DFT results

We ran HSE06 on C₆H₆O₄ (P2₁/m, #11) and found that its computed least direct gap is 5.74 eV and its computed band gap with spin-orbit coupling is 5.74 eV.

When LiFePuO₆ (P4₂nm, #102) is calculated with HSE06, the computed least direct gap is 2.49 eV.

We ran r²SCAN on RbSbTeO₆ (P312, #149) and found that its computed least direct gap is 3.66 eV and its computed band gap with spin-orbit coupling is 3.51 eV.

We ran HSE06 on PuOCl₂ (Immm, #71) and found that its computed least direct gap is 3.03 eV.

We ran r²SCAN on NaBa₂TcN₄ (Pmmn, #59) and found that its computed least direct gap is 1.65 eV.

When CsTlThBr₆ (P-31c, #163) is calculated with r2SCAN+rVV10, the computed least direct gap is 3.85 eV and the computed band gap with spin-orbit coupling is 3.67 eV.

Experiment gives ZnV2O6 (C2/m) a smallest direct gap of 2.6 eV (powder, diffuse reflectance) and a band gap of 2.09 eV (powder, diffuse reflectance). When ZnV₂O₆ (P-1, #2) is calculated with HSE06, the computed least direct gap is 3.85 eV and the computed band gap with spin-orbit coupling is 3.67 eV.

When Ba3AlN3 (P21/c) is calculated with HSE06, the computed least direct gap is 2.23 eV and the computed band gap with spin-orbit coupling is 2.14 eV.